Computed values

| Compound | Symmetry | Case | Method | Remark | Result | experimental value |
|---|---|---|---|---|---|---|
| Cu2SnTe3 | Imm2 | (100) surface, 6.5 Å film | r2SCAN+SOC | - | DOS near EF (about ±0.2 eV) 0.334 states/eV per atom | - |
| VTi3C3N | R3m | (11-20) surface plane, 4.5 Å film | HSE06 hybrid DFT | doubtful: it includes the strain energy of another functional's geometry | specific surface energy 3.76 J/m2 | - |
| Cd2Hg3STe4 | Cm | - | r2SCAN meta-GGA | - | unit-cell edge length a 7.880 angstrom; cell length b 4.562 angstrom; unit-cell parameter c 18.74 angstrom; calculated density 6.813 g cm⁻³; average nearest-neighbor distance 2.754 angstrom; average distance from Cd to its 4 nearest neighbors 2.743 angstrom | - |
| As2Se3 (arsenic selenide) | C2/m | substitutional Ga impurity at the As site (Ga_As) (3-fold site), 1 in 12 | r2SCAN+rVV10 | - | ΔE_sub -0.70 eV | - |
| ZrSHBr | - | 2D slab | DFT-LDA | doubtful | ionization energy 6.88 eV | - |
| MgZn4O5 | Immm | (010) surface plane, 6.4 Å film | DFT (PBEsol) | - | ionization energy 5.04 eV | - |
| Nb4IrRhAl6 | P-3m1 | - | PET-OMat-S (machine-learned potential) | - | formation energy from the elements -0.60 eV/atom | - |
| Zr5CN4 | Immm | - | HSE06 hybrid DFT | - | calculated bandgap 0.00 eV | - |
| CuAl6 | I4/mmm | (001) surface plane, 13.4 Å film | TM | doubtful: it includes the strain energy of another functional's geometry | specific surface energy 1.49 J/m2 | - |
| VTe2H | R3m | 2D slab, 2 layers | HISS | - | calculated bandgap 1.60 eV | - |
| MoCo3 | Pmmn | - | HSE12 | - | calculated bandgap 0.00 eV | - |
| BaPdSn | P2_13 | (001) surface plane, 14.2 Å film | BEEF-vdW | doubtful: it includes the strain energy of another functional's geometry | specific surface energy 0.70 J/m2 | - |
| CoPd | P3m1 | - | HSE06 hybrid DFT | doubtful: the run may have ended in a false, metastable or unconverged electronic or spin state | DOS near EF (about ±0.4 eV) 0.386 states/eV per atom; spin polarisation in the vicinity of the Fermi level -38.52 %; largest local spin magnetic moment μ_spin 2.364 Bohr magnetons | CoPd (alloy, Fm-3m): ordered moment = 2 μB (for Co, neutron diffuse scattering) |
| Ca6SeS5 | C2/m | - | r2SCAN meta-GGA | - | calculated density 2.801 g cm⁻³; average nearest-neighbor distance 2.844 angstrom; unit-cell edge length a 7.037 angstrom; cell length b 12.19 angstrom; unit-cell parameter c 7.035 angstrom; conventional unit cell angle β 109.5 ° | - |
| SnGe11 | R3 | substitutional Sb impurity at the Sn site (Sb_Sn), 1 in 4 | PBEsol+D3 | - | DOS near EF (about ±0.4 eV) 0.168 states/eV per atom | - |
| GaAl3P2As2 | P3m1 | (11-20) surface plane, 9.8 Å film | r2SCAN meta-GGA | - | specific surface energy 0.81 J/m2 | - |